DFT results

Q: What does LDA give for delafossite AgAlO$_2$ (R$\bar{3}$m) (+2.4% biaxial strain parallel to (10$\bar{1}$0))?
A: The volume is 11.0 Å³ per atom.
Experiment gives unstrained AgAlO2 (P63/mmc) a volume of 11.09 Å³/atom (diffraction).